hybrid DFT (HSE06) predicts that tetragonal platinum monosulfide has a calculated smallest valence-to-conduction band separation at the same k-point of 1.82 eV, a density of 10.13 g/cm³ and an energy relative to competing phases of -197 meV per atom. In experiments on it, the optical gap is 0.8 eV (tetragonal, B17, polycrystal) and the density is 10.25 g/cm³ (tetragonal, 298 K).

PBE0 predicts that erbium orthoborate (P-1) (remark: 4f levels left out) has a calculated smallest valence-to-conduction band separation at the same k-point of 7.70 eV.

hybrid DFT (HSE06) gives InBaH5 (Pna2_1) a calculated smallest valence-to-conduction band separation at the same k-point of 3.34 eV, a density of 4.27 g/cm³ and an energy relative to competing phases of 109 meV per atom.

hybrid DFT (HSE06) predicts that Sn2Bi2Se5 (P-3m1) has a calculated smallest valence-to-conduction band separation at the same k-point of 0.72 eV.

hybrid DFT (HSE06) predicts that Sn2Cd2As3P (C2) has a calculated smallest valence-to-conduction band separation at the same k-point of 0.51 eV.

r2SCAN0 predicts that HgSi2O5 (P2_1/c) has a calculated smallest valence-to-conduction band separation at the same k-point of 6.49 eV, a density of 4.44 g/cm³ and an energy relative to competing phases of 22 meV per atom.

DFT (r2SCAN) predicts that WInO4 (Pnma) (spin polarization neglected) has a calculated smallest valence-to-conduction band separation at the same k-point of 3.49 eV.

hybrid DFT (HSE06) gives Ge19S22 (Amm2) a calculated smallest valence-to-conduction band separation at the same k-point of 1.52 eV and a calculated band gap including spin-orbit coupling of 1.41 eV.

hybrid DFT (HSE06) gives zinc monoarsenide (P2_1/c) a calculated smallest valence-to-conduction band separation at the same k-point of 0.90 eV, a density of 5.60 g/cm³ and an energy relative to competing phases of 28 meV per atom.

hybrid DFT (HSE06) predicts that Nb2Ba5O9 (P6_3/mmc) has a calculated smallest valence-to-conduction band separation at the same k-point of 0.76 eV, a density of 5.75 g/cm³ and an energy relative to competing phases of 37 meV per atom.

hybrid DFT (HSE06) predicts that Th3P4-type Th3As4 has a calculated smallest valence-to-conduction band separation at the same k-point of 0.74 eV and a calculated band gap including spin-orbit coupling of 0.45 eV. When it is measured, the band gap is 0.43 eV (experimental value quoted from the Gmelin handbook).

hybrid DFT (HSE06) predicts that VCuTlCs2Te4 (P2_12_12_1) has a calculated smallest valence-to-conduction band separation at the same k-point of 1.41 eV and a calculated band gap including spin-orbit coupling of 1.33 eV.

hybrid DFT (HSE06) predicts that VCr3Si (R3m) has a calculated smallest valence-to-conduction band separation at the same k-point of 1.04 eV.

hybrid DFT (HSE06) predicts that Ti2GaNi4Li5O12 (C2) has a calculated smallest valence-to-conduction band separation at the same k-point of 4.19 eV.

DFT (r2SCAN) gives Al2BiLaS6 (Pmn2_1) a calculated smallest valence-to-conduction band separation at the same k-point of 2.38 eV.

HSE06+D3 gives Bi2Al4InSb3 (I-4m2) a calculated smallest valence-to-conduction band separation at the same k-point of 1.16 eV, a density of 5.55 g/cm³ and an energy relative to competing phases of 45 meV per atom.

PBE0 gives Ba2Te7O16 (C2) a calculated smallest valence-to-conduction band separation at the same k-point of 4.87 eV, a calculated band gap including spin-orbit coupling of 4.68 eV, a density of 5.22 g/cm³ and an energy relative to competing phases of 55 meV per atom.

HSE06+D3 gives Hg3SnTe2F6 (P-3m1) a calculated smallest valence-to-conduction band separation at the same k-point of 3.69 eV, a density of 7.03 g/cm³ and an energy relative to competing phases of 45 meV per atom.

hybrid DFT (HSE06) predicts that GeSiO4 (Cmmm) has a calculated smallest valence-to-conduction band separation at the same k-point of 5.29 eV and a calculated band gap including spin-orbit coupling of 5.29 eV.

hybrid DFT (HSE06) gives alpha-Mg3Bi2 (P-3m1) a calculated smallest valence-to-conduction band separation at the same k-point of 0.32 eV.

HSE06+D3 predicts that W4Sn9Se4S19 (P3) has a calculated smallest valence-to-conduction band separation at the same k-point of 1.13 eV, a density of 5.78 g/cm³ and an energy relative to competing phases of 91 meV per atom.

hybrid DFT (HSE06) predicts that wurtzite aluminum arsenide (P6_3mc) has a calculated smallest valence-to-conduction band separation at the same k-point of 2.50 eV, a calculated band gap including spin-orbit coupling of 2.29 eV, a density of 3.69 g/cm³ and an energy relative to competing phases of 6 meV per atom. Measurements on AlAs (F-43m) find a smallest direct gap of 3.1 eV and a band gap of 2.15 eV (300 K). Measurements on AlAs (zincblende, F-43m) find a density of 3.7 g/cm³ (298 K).

DFT (r2SCAN) predicts that W2SnTi2PbO12 (P1) has a calculated smallest valence-to-conduction band separation at the same k-point of 2.00 eV.

hybrid DFT (HSE06) predicts that GaCsSO3Cl3F (P1) has a calculated smallest valence-to-conduction band separation at the same k-point of 6.25 eV.

hybrid DFT (HSE06) gives Ag2CuGe2Si3P6 (I-42m) a calculated smallest valence-to-conduction band separation at the same k-point of 0.88 eV.

hybrid DFT (HSE06) gives Ti2Sc2O7 (C2/m) a calculated smallest valence-to-conduction band separation at the same k-point of 5.67 eV, a density of 3.45 g/cm³ and an energy relative to competing phases of 0 meV per atom.

HSE06+D3 predicts that 4H-SnS2 (P63mc) has a calculated smallest valence-to-conduction band separation at the same k-point of 2.37 eV, a density of 4.64 g/cm³ and an energy relative to competing phases of -81 meV per atom. In the lab, SnS2 (CdI2 type, P-3m1) shows a smallest direct gap of 2.88 eV (single crystal, forbidden direct transitions, optical absorption). In the lab, SnS2 (α) shows a density of 4.5 g/cm³.

DFT (r2SCAN) gives Tl2AgBrCl2 (I4/mmm) a calculated smallest valence-to-conduction band separation at the same k-point of 2.62 eV.

hybrid DFT (HSE06) gives lanthanum nitride (R3m) a calculated smallest valence-to-conduction band separation at the same k-point of 1.69 eV.

HSEsol gives SnCaLi2GeTe4 (Cm) a calculated smallest valence-to-conduction band separation at the same k-point of 1.18 eV, a calculated band gap including spin-orbit coupling of 1.04 eV, a density of 5.14 g/cm³ and an energy relative to competing phases of 50 meV per atom.

hybrid DFT (HSE06) predicts that TiHgCu2Se4 (I-42m) has a calculated smallest valence-to-conduction band separation at the same k-point of 1.19 eV.

hybrid DFT (HSE06) predicts that Au4Tl2S3 (Pmmn) has a calculated smallest valence-to-conduction band separation at the same k-point of 1.68 eV.